compound; space group; system; functional; remark; result; lab value
MnP-type tungsten phosphide; Pnma, orthorhombic; -; r2SCAN; -; mean atomic volume 14.5 Å^3/atom; volume 14.39 Å³/atom (diffraction)
TaMoSe3Te; P3m1, trigonal; neutral antisite molybdenum on the selenium sublattice (MoSe) (site 2 of 3), simulation box of 24 atoms; rev-vdW-DF2; -; electronic DOS in a window of about ±0.4 eV centered on the Fermi energy 0.304 states/eV per atom; -
GeSi9C2; Pm, monoclinic; neutral antisite silicon on the carbon sublattice (SiC) (site 1 of 2), pure-element reservoirs, 24-atom supercell; MACE-MPA-0 (machine-learned potential); -; E_f 0.06 eV; -
InGaN2; R3m; neutral Ga interstitial, 28-atom cell, from the pure elements; PBE; -; E_f 5.01 eV; -
SrPd2Ge2; I4/mmm, tetragonal; -; r2SCAN; -; electronic DOS in a window of about ±0.4 eV centered on the Fermi energy 0.515 states/eV per atom; -
GeSiO4 (100) surface; Cmmm, orthorhombic; film thickness 6.1 Å; SCAN; doubtful: it includes the strain energy of another functional's geometry; surface energy σ 1.13 J m-2; -
TaSi2C2Sn; P3m1; (11-20) surface, 7.8 Å film; PBE; -; electron work function 4.41 eV; -
CaZnF4; I41/a; (001) surface, 5.5 Å film; r2SCAN; -; surface energy σ 0.59 J m-2; -
Sr3P4 (010) surface; Fdd2, orthorhombic; film thickness 8.6 Å; PBE0@PBE; -; ionization energy 3.87 eV; -
W4Re (100) surface; C2/m, monoclinic; film thickness 19.4 Å; PBE; -; electron work function 4.34 eV; -
Sc3Ga2N5 (001) surface; C2/m, monoclinic; film thickness 19.7 Å; PBEsol; -; "average nearest-neighbour interatomic distance 2.066 Å; slab thickness between the outermost nuclei 18.68 Å; smallest interatomic separation 1.921 Å"; -
TiWAl6; C2/m, monoclinic; neutral hydrogen interstitial (H_{i}), pure-element reservoirs, 24-atom supercell; PBE; -; E_f 0.62 eV; -